First-principles data

In the lab, GaSb (F-43m) at ambient pressure shows a band gap of 0.67 eV. DFT-HSE06 predicts that zinc-blende GaSb (space group F-43m) (at 2 GPa) has a calculated minimum vertical band gap of 0.981 eV. SCAN predicts that MgIn₂HfO₆ (space group R3) (-1.5% axial strain in the [112̄0] direction) has a calculated minimum vertical band gap of 3.234 eV. evGW@r2SCAN predicts that InGaS2Se (space group Cmc21) has a calculated minimum vertical band gap of 2.979 eV. WC predicts that RbPbIrH₆ (space group P3m1) has a calculated minimum vertical band gap of 2.134 eV. LC-ωPBE predicts that Ba₃La₄O₉ (space group R3) has a calculated minimum vertical band gap of 9.514 eV. GAM predicts that ScLiSSe (space group R3m) has a calculated minimum vertical band gap of 1.946 eV. Measurements on unstrained Ga2Se3 (Cc) find a band gap of 2.28 eV (optical absorption edge). DFT-HSE06 gives beta-Ga2Se3 (space group Cc) (-0.8% biaxial strain in the (001) plane) a calculated minimum vertical band gap of 2.119 eV, a total energy per atom referenced to zero strain of 0.762 meV/atom and an average in-plane stress (σ_xx + σ_yy)/2 (tensile > 0) of -0.614 GPa. r2SCAN+D3(BJ) predicts that S (space group Cmme) has a calculated minimum vertical band gap of 1.266 eV. DFT-HSE06 gives MgAs2 (space group Pna21) a calculated minimum vertical band gap of 2.047 eV. Experimentally, SnS2 (CdI2 type (C6), P-3m1) has a smallest direct gap of 2.88 eV (direct transition, optical absorption). DD-r2SCANH gives 4H-SnS₂ a calculated minimum vertical band gap of 2.614 eV. DFT-r2SCAN gives Mg4N2BrI (space group R-3m) a calculated minimum vertical band gap of 1.136 eV. r2SCANh predicts that Pb2Sn2HgSe5 (space group Cm) has a calculated minimum vertical band gap of 1.057 eV. As measured, InGaZnO4 (R-3m) has a band gap of 3.27 eV (powder, optical gap). HSE03 predicts that InGaZnO₄ (space group Imma) has a calculated minimum vertical band gap of 3.130 eV. DFT-HSE06 gives Mg₂SSe (space group I4̄2d) a calculated minimum vertical band gap of 3.986 eV. vdW-DF2 predicts that RbLiNa₂SeS (space group Imm2) has a calculated minimum vertical band gap of 1.761 eV. DD-r2SCANH+SOC predicts that Zn₂SnGeO₆ (space group R3) has a calculated minimum vertical band gap of 5.042 eV.